Task: estimate the PBEsol result for C4WZr3 (Amm2, #38).
Answer: elastic Debye temperature 376.4 K

Q: What does GAM give for AlKSi (P-6m2, #187) (remark: without LO-TO splitting)?
A: The highest zone-center phonon is 446 cm⁻¹.

Q: What does PBEsol give for AsCa2NZn (P21/m, #11)?
A: The bulk modulus is 64 GPa.

Q: What does HSE06 give for stannous sulfide (Cmc21, #36)?
A: The calculated band gap is 1.08 eV.
Experiment gives SnS (alpha-SnS, orthorhombic Pnma) a band gap of 1.05 eV.

Q: What does r2SCAN give for GeInLu2 (Amm2, #38)?
A: The volume is 23.6 Å³ per atom.

Q: What does optB88-vdW give for Ni2AuAg3 (P4/mmm)?
A: The formation energy is 0.16 eV per atom.

Q: What does mBEEF give for YZr3 (P-6m2, #187)?
A: The density of states within about 0.2 eV of the Fermi level is 1.050 states/eV per atom and the mean Fermi velocity is 2.365 10⁵ m/s.

Q: What does PBEsol give for CsRbMg2P2 (P4mm)?
A: The volume is 27.3 Å³ per atom.

Q: What does DD-r2SCANH give for Ga2Mg2S3Te2 (P-3m1, #164) (keeping the Mg2Al2S3Te2 lattice)?
A: The calculated band gap is 2.38 eV.

Q: What does HSE06+BSE give for AgBF4 (Cmcm)?
A: The binding energy of the lowest direct exciton is 3.017 eV.

Q: What does HSE06 give for AgAuZr2 (P4/mmm, #123) (remark: doubtful: it includes the strain energy of another functional's geometry)?
A: The formation energy is -0.18 eV per atom.

Task: estimate the PET-OMat-S (machine-learned potential) result for AsPRh3 (I212121, #24) (+0.8% (100) biaxial strain).
Answer: volume 15.0 Å³ per atom

Q: What does rMS-RPBEl give for BaBiO6Pd (P312, #149) (keeping the BaPdSbO6 lattice)?
A: The density of states within about 0.2 eV of the Fermi level is 0.996 states/eV per atom.

Task: estimate the PBEsol result for As2Ga7P5 (R3m, #160).
Answer: hole mass (harmonic mean over directions) 0.204 m_e, shear modulus (Hill average) 50.02 GPa, Young's modulus (Hill average) 124.2 GPa, elastic constant C11 155.3 GPa and elastic constant C12 47.17 GPa

Task: estimate the PET-OMat-S (machine-learned potential) result for cobalt phosphosulphide (Pmn21, #31) (-1% [100] uniaxial strain).
Answer: volume 13.5 Å³ per atom

Task: estimate the Tersoff (force field) result for zincblende GeSi (+1.5% [110] uniaxial strain).
Answer: energy relative to the unstrained cell 2.168 meV/atom and uniaxial stress, positive in tension 2.183 GPa